Compound; Symmetry; Case; Functional; Remark; Result; measured
RbNiCl3 (rubidium nickel chloride); No. 194; -; r2SCAN+U; -; volume 25.1 Å³ per atom; volume = 24.74 Å³/atom (diffraction)
titanium tin oxide TiSn9O20; No. 12; -; r2SCAN meta-GGA; -; "1D u_rms(Ti) at 298 K 0.064 Å; 1D u_rms(Sn) at 298 K 0.054 Å; 1D u_rms(O) at 298 K 0.073 Å"; -
L12 NbRu3; -; -; r2SCAN meta-GGA; -; "1D u_rms(Nb) at 0 K 0.037 Å; 1D u_rms(Ru) at 0 K 0.034 Å"; -
ordered Mg0.2Cd0.8Se; No. 82; -; r2SCAN+rVV10; -; "formation energy relative to the convex hull 6 meV atom⁻¹; cohesive energy (E_coh) 2.93 eV per atom; mass density 5.17 g/cm³"; -
cesium vanadium chloride Cs3V2Cl9; No. 194; -; r2SCAN+U+rVV10; -; "maximum phonon frequency 372 1/cm; maximum ωLO(Γ) 371 1/cm; mean vibrational frequency 153 1/cm; ΘD from the first moment of the phonon DOS 293 K; width of the largest phonon bandgap 49 1/cm; zero-point energy (ZPE) 28.4 meV atom⁻¹"; -
Al3AsSe3; No. 8; -; r2SCAN+rVV10 and r2SCAN; -; "single-crystal elastic constant C11 97.3 GPa; single-crystal elastic constant C12 13.3 GPa; single-crystal elastic constant C13 23.2 GPa; single-crystal elastic constant C22 110 GPa; single-crystal elastic constant C23 29.2 GPa; single-crystal elastic constant C33 88.1 GPa"; -
VO(PO4) (vanadyl phosphate); No. 85; T/K = 600; r2SCAN+rVV10; -; "median speed of the phonons responsible for heat conduction along the hardest heat-flow direction 1.9 km s⁻¹; median lifetime of phonons carrying heat along the worst-conducting direction 5.6 ps"; -
CsAu3S2; P-3m1; electrons; HSE06 + spin-orbit coupling; -; "peak thermoelectric power factor per relaxation time at 300 K 17 ×10¹⁰ W/(m K² s); peak thermoelectric power factor per relaxation time at 600 K 51 ×10¹⁰ W/(m K² s); peak thermoelectric power factor per relaxation time at 900 K 82 ×10¹⁰ W/(m K² s)"; -
half-Heusler HfCoAs; -; T/K = 300; r2SCAN meta-GGA; -; "lattice contribution to the thermal conductivity 20 W/mK; lattice thermal conductivity κ_pure of isotopically pure material 20 W/mK; polycrystalline lattice thermal conductivity (100 nm grain size) 11 W/mK; phonon thermal diffusivity 8.3 mm²/s; constant-volume heat capacity 2.40 MJ/(m³ K); anharmonic linewidth/frequency (heat-capacity-weighted, %) 0.47"; -
Mg3HgO4; Pmn21; -; r2SCAN meta-GGA; -; max. polar LO freq. 662 1/cm; -
barium nickel phosphide BaNi2P4; No. 139; -; r2SCAN meta-GGA; -; maximum phonon frequency 455 1/cm; -
Mg2PSe; No. 160; -; r2SCAN meta-GGA; -; "1D u_rms(Mg) at 0 K 0.061 Å; 1D u_rms(P) at 0 K 0.053 Å; 1D u_rms(Se) at 0 K 0.044 Å"; -
ZnGaAsS; No. 160; hole carriers; HSE06 + spin-orbit coupling; -; "(S²σ/τ)_max at T = 300 K subject to abs(S) ≥ 100 μV/K 3.6 ×10¹⁰ W/(m K² s); (S²σ/τ)_max at T = 600 K subject to abs(S) ≥ 100 μV/K 18 ×10¹⁰ W/(m K² s)"; -
Pd3Si; Pnma; at 600 K; r2SCAN meta-GGA; "metallic, and in good metals electrons carry most of the heat; by r2SCAN, their part is 30 W/(m K) at 300 K; the lattice part leaves out scattering by electrons, so may be too high"; "lattice contribution to the thermal conductivity 1.4 W/mK; lattice thermal conductivity κ_pure of isotopically pure material 1.4 W/mK; polycrystalline lattice thermal conductivity (100 nm grain size) 1.3 W/mK; phonon thermal diffusivity 0.50 mm²/s; constant-volume heat capacity 2.80 MJ/(m³ K); anharmonic linewidth/frequency (heat-capacity-weighted, %) 4.3"; -
potassium scandium phosphide K3ScP2; No. 72; -; r2SCAN+rVV10; -; "1D u_rms(K) at 298 K 0.178 Å; 1D u_rms(Sc) at 298 K 0.107 Å; 1D u_rms(P) at 298 K 0.124 Å"; -
Rb2MnF4 (rubidium tetrafluoromanganate(II)); No. 139; -; r2SCAN+U; -; "1D u_rms(Rb) at 0 K 0.051 Å; 1D u_rms(Mn) at 0 K 0.044 Å; 1D u_rms(F) at 0 K 0.073 Å"; -
Ba2SiTe2S2; P21/m; -; r2SCAN+rVV10; -; "formation energy relative to the convex hull 0.0 meV atom⁻¹; cohesive energy (E_coh) 4.55 eV per atom; mass density 4.70 g/cm³; formation energy with SOC -1.630 eV per atom"; -
Ba2GeN2; No. 64; -; r2SCAN meta-GGA; without LO-TO splitting; maximum zone-center phonon frequency (no LO-TO splitting) 640 1/cm; -
barium nickel tin oxide BaNi2Sn2O7; No. 139; -; r2SCAN+U and HSE06; -; "strongest infrared line wavenumber 409 1/cm; infrared intensity IIR of the strongest IR-active phonon 2021 km/mol; total intensity of the IR-active modes 8376 km/mol; max. polar LO freq. 778 1/cm"; -
rock-salt titanium nitride; No. 225; T/K = 600; r2SCAN meta-GGA; "metallic, and in good metals electrons carry most of the heat; by r2SCAN, their part is 44 W/(m K) at 300 K; the lattice part leaves out scattering by electrons, so may be too high"; "lattice contribution to the thermal conductivity 37 W/mK; lattice thermal conductivity κ_pure of isotopically pure material 42 W/mK; polycrystalline lattice thermal conductivity (100 nm grain size) 19 W/mK; phonon thermal diffusivity 9.3 mm²/s; constant-volume heat capacity 4.02 MJ/(m³ K); anharmonic linewidth/frequency (heat-capacity-weighted, %) 3.0"; -
Cu3V2O9(O2); No. 12; -; r2SCAN meta-GGA; has imaginary modes; lowest phonon frequency ω_min (imaginary shown as negative) -97 1/cm; -
beta-molybdenum disilicide; No. 180; -; r2SCAN meta-GGA; -; "single-crystal elastic constant C11 442 GPa; single-crystal elastic constant C12 76.2 GPa; single-crystal elastic constant C13 130 GPa; single-crystal elastic constant C33 449 GPa; single-crystal elastic constant C44 157 GPa"; -
AlVO4; I-4; electrons; HSE06 + spin-orbit coupling; -; "peak thermoelectric power factor per relaxation time at 300 K 20 ×10¹⁰ W/(m K² s); peak thermoelectric power factor per relaxation time at 600 K 26 ×10¹⁰ W/(m K² s); peak thermoelectric power factor per relaxation time at 900 K 25 ×10¹⁰ W/(m K² s)"; -
SrZn2N2; P-3m1; -; HSE06 + spin-orbit coupling; -; carrier concentration n = p in the undoped material at 900 K 1.2e+15 per cm³; -